At the DFT (LDA) level, cubic ordered HgTe₀.₇₅Se₀.₂₅ in #215 (remark: without LO-TO splitting) shows a maximum zone-center phonon frequency (no LO-TO splitting) of 158 cm-1.
According to MACE-MPA-0+D3(BJ) (machine-learned potential), trigonal ordered InSe₀.₇₅S₀.₂₅ in #156 (remark: without LO-TO splitting) has a maximum zone-center phonon frequency (no LO-TO splitting) of 265 cm-1.
In the lab, unstrained ZrSiS (tetragonal PbFCl-type, P4/nmm) shows a highest zone-centre phonon of 347 cm⁻¹ (single crystal, 300 K, Raman spectroscopy). According to DFT-r2SCAN, ZrSiS in P4/nmm (+1.6% uniaxial strain along [100]) (remark: doubtful: differences from other cells or methods may come from unequal k-meshes, smearings or other settings; without LO-TO splitting) has a maximum zone-center phonon frequency (no LO-TO splitting) of 341 cm-1.
According to DFT-PBE, tetragonal ordered Mg₀.₅Zn₀.₅O in #115 ((001) biaxial strain, ε_∥ = +1.5%, ε_⊥ = 0) (remark: without LO-TO splitting) has a maximum zone-center phonon frequency (no LO-TO splitting) of 491 cm-1.
At the SevenNet-0+D3(BJ) (machine-learned potential) level, monoclinic Hf4 N4 O1 S1 in #8 (remark: without LO-TO splitting) shows a maximum zone-center phonon frequency (no LO-TO splitting) of 810 cm-1.
Experiment gives S2 W1 (P63/mmc) a highest zone-centre phonon of 438 cm⁻¹ (at 300 K, by infrared reflectance, on a pressed pellet). At the PBE+D3(BJ) level, hexagonal S2 W1 in #194 (biaxially strained by +3.6% in the (0001) plane) (remark: without LO-TO splitting) shows a maximum zone-center phonon frequency (no LO-TO splitting) of 421 cm-1.
According to SevenNet-0 (machine-learned potential), rhombohedral Fe2 La1 O6 Sb1 in #155 (remark: not the ground state; without LO-TO splitting) has a maximum zone-center phonon frequency (no LO-TO splitting) of 583 cm-1.
According to SevenNet-l3i5 (machine-learned potential), InAlPAs in R3m (-1.5% biaxial strain in the (0001) plane, other dimensions held) (remark: without LO-TO splitting) has a maximum zone-center phonon frequency (no LO-TO splitting) of 379 cm-1.